Experimentally, C (Fd-3m) has an electronic permittivity of 5.5 (diamond) and a refractive index of 2.42 (diamond, at 514.5 nm). Experimentally, C (graphite, P63/mmc) has a size of the birefringence of 0.5 (single crystal). We ran PBEsol on C (carbon) (No. 227) and found that its average electronic part of the relative permittivity is 5.796, its orientationally averaged refractive index in the long-wavelength limit is 2.408 and its double refraction (n_e − n_o) is 0.000.
We ran r2SCAN on GeTi2O6 (C222) and found that its computed direct band gap is 4.090 eV.
We ran rev-vdW-DF2 on Mo2SeTe3 (No. 156) (under biaxial strain of +2.4% in the (0001) plane, other dimensions fixed) and found that its mean NN distance is 2.690 angstrom, its shortest Te nearest-neighbour distance is 2.736 angstrom and its longest Te–neighbour distance in the first coordination sphere is 2.747 angstrom.
We ran r2SCAN on V2WC3 (No. 190) and found that its mean atomic volume is 9.7 A^3/atom.
As measured, CdZn4S5 (alloy, F-43m) has a band gap of 3.25 eV (film, 190 nm, optical absorption). We ran LDA on CdZn4S5 (No. 119) and found that its computed E_gap is 1.74 eV.
Experiment gives BP (F-43m) a smallest direct gap of 4.25 eV (film, photo- and electroreflectance). We ran PBE on zinc-blende BP (F-43m) (-1% uniaxial strain along [110]) and found that its computed direct band gap is 3.247 eV.
We ran PBEsol on C7Si5 (No. 5) and found that its electronic density of states near the Fermi level (within about 0.4 eV) is 0.049 states/eV per atom, its Hill-averaged shear modulus G_H is 175.7 GPa, its VRH Young's modulus is 417.1 GPa, its Voigt-Reuss-Hill Poisson ratio ν_VRH is 0.187, its estimated Vickers hardness (empirical correlation) is 26.54 GPa and its longitudinal wave velocity of the polycrystalline aggregate is 11.93 km s⁻¹.
When unstrained Ge (Fd-3m) is measured, the volume is 22.63 Å³/atom (diffraction). When 4H-germanium (No. 194) (biaxial ε_∥ = -1.5%, (10-10) plane) is calculated with PET-MAD-S 1.6 (machine-learned potential), the mean atomic volume is 22.6 A^3/atom.
When W3MoO12 (P4mm) is calculated with PET-MAD-S 1.6 (machine-learned potential) (remark: without LO-TO splitting), the highest phonon wavenumber at q = 0 (without LO–TO splitting) is 1020 cm⁻¹.
We ran r2SCAN on Ba3HfZr2O9 (Cmmm) and found that its D_calc is 6.889 g/cc, its mean NN distance is 2.262 angstrom, its a-axis length is 5.929 angstrom, its unit cell dimension b is 17.79 angstrom, its cell length c is 4.192 angstrom and its average distance from the Zr site to its 6 nearest neighbors is 2.102 angstrom.
We ran AM05 on half-Heusler ScNiSb (remark: without LO-TO splitting) and found that its highest phonon wavenumber at q = 0 (without LO–TO splitting) is 259 cm⁻¹.
When CaIn2Se4 (No. 121) is calculated with PBE, the mean atomic volume is 32.9 A^3/atom.
When a sheet of SbGaSe2Te is calculated with LDA (remark: doubtful), the E_vac − E_F is 4.58 eV.
When Ti2NBr (No. 187) (biaxial ε_∥ = -1%, (0001) plane) is calculated with PBEsol, the ε_⊥ (normal to the (0001) plane) is 0.419 %.
We ran MACE-MPA-0 (machine-learned potential) on AuRuC2O6 (No. 148) (remark: doubtful: it relaxed to a cell whose proportions differ from the given one's by over 8%) and found that its c11 is 166.3 GPa, its c12 is 85.16 GPa, its c13 is 67.70 GPa, its c33 is 77.05 GPa and its c44 is -2.28 GPa.
When Be3NBi (No. 47) is calculated with PBE, the E_form is 0.08 eV atom⁻¹.
When In3GaP4 (Amm2) is calculated with LDA, the mean atomic volume is 23.6 A^3/atom.
When SrCaO2 (R-3m) is calculated with MACE-MPA-0 (machine-learned potential), the mean atomic volume is 15.8 A^3/atom.
When CaV2O6 (calcium metavanadate) (No. 225) is calculated with r2SCAN, the a-axis length is 7.409 angstrom, the D_calc is 3.887 g/cc and the mean NN distance is 1.937 angstrom.
When Hf2Rh (No. 140) is calculated with optB88-vdW, the lowest optical phonon frequency at Γ (imaginary shown as negative) is 81.79 cm⁻¹.
We ran GFN1-xTB (tight binding) on SnSi4Ge5 (No. 82) (remark: without LO-TO splitting) and found that its highest phonon wavenumber at q = 0 (without LO–TO splitting) is 341 cm⁻¹.
When ScSb3Se3Te3 (Cm) is calculated with PET-MAD-S 1.6 (machine-learned potential) (remark: doubtful: it includes the strain energy of another functional's geometry), the E_form is -0.45 eV atom⁻¹.
As measured, TiO2 (phase not stated) has a band gap of 3.03 eV (0 K). We ran HSEsol on TiO2 (titanium dioxide) (No. 154) and found that its computed E_gap is 5.05 eV.
When Pb3ZrSn2O9 (No. 25) (biaxial ε_∥ = +1%, (001) plane) is calculated with r2SCAN, the average electron effective mass is 0.39 m0.